First-principles data

r²SCAN predicts that Li₂CrN₂ (P4̄m2) has a magnetization M of 0.40 μB per atom.

r²SCAN gives Li₂CrO₄ (Fd3̄m) an average LO phonon energy of 72 meV.

r²SCAN gives Cs₂CuO₂ (Ibam) a volume per atom of 23.2 Å³ per atom. Measurements on Cs2CuO2 (I4/mmm) find a volume of 23.03 Å³/atom (diffraction).

r²SCAN gives Zr₂MnCo₂Ga (R3̄m) a formation energy of -0.32 eV atom⁻¹.